With r2SCAN, we obtain for ordered CdTe₀.₅Se₀.₅ [P-4m2, no. 115] an atomic volume of 32.0 A^3/atom.

With r2SCAN, we obtain for ordered InP₀.₂As₀.₈ [I-4m2, no. 119] (biaxial ε_∥ = +1.2%, (001) plane) an atomic volume of 28.2 A^3/atom.

Calculations on Zr2Ta2Pt [I4/mmm] with LDA yield an atomic volume of 18.2 A^3/atom.

Calculations on ordered FrTlI₁.₅Br₀.₅ [Pm, no. 6] (uniaxial [001] strain of -2%) with r2SCAN yield an atomic volume of 50.1 A^3/atom.

Calculations on ZrTiAs [I4/mmm] (at 10 GPa) with MACE-MPA-0 (machine-learned potential) yield an atomic volume of 16.6 A^3/atom.

With PBEsol, we obtain for Bi₄Se₃ [R-3m, no. 166] an atomic volume of 29.6 A^3/atom. Experimentally, it has a volume of 30.08 Å³/atom (diffraction).

Calculations on Ga₆AlAs₇ [R3m, no. 160] with PET-MAD-S 1.6 (machine-learned potential) yield an atomic volume of 22.8 A^3/atom.

Calculations on Cu3Au-type Pt₃Mg with r²SCAN+rVV10 yield an atomic volume of 15.1 A^3/atom. Experimentally, Pt3Mg (P4/mmm) has a volume of 14.00 Å³/atom (diffraction).

With TM, we obtain for vacancy-ordered double perovskite Cs2HfBr6 [Fm-3m] an atomic volume of 34.3 A^3/atom.

With r2SCAN, we obtain for ordered Mg₀.₂₅Cd₀.₇₅F₂ [Immm, no. 71] an atomic volume of 14.1 A^3/atom.

With PBEsol, we obtain for α-Bi2O3 [P21/c] an atomic volume of 16.3 A^3/atom. Experiment gives it a volume of 16.51 Å³/atom (diffraction).

Calculations on CuAgAl₂C₂O₂Cl₈ [P1, no. 1] (uniaxial [010] strain of +0.75%) with PET-OMat-S+D3(BJ) (machine-learned potential) yield an atomic volume of 23.8 A^3/atom.

With HSE06, we obtain for MgCdHg₄Te₆ [P3m1, no. 156] (biaxial ε_∥ = +1%, (0001) plane) an atomic volume of 35.5 A^3/atom.

With r2SCAN, we obtain for Sr3V2O8 [R-3m] an atomic volume of 14.1 A^3/atom. In the lab, it shows a volume of 14.10 Å³/atom (diffraction).

Calculations on BSi₂As [I-42d, no. 122] (biaxial ε_∥ = -0.5%, (100) plane) with LDA yield an atomic volume of 15.7 A^3/atom.

With PBEsol, we obtain for lead(II) metavanadate (PbV₂O₆) [P-31m, no. 162] an atomic volume of 12.5 A^3/atom.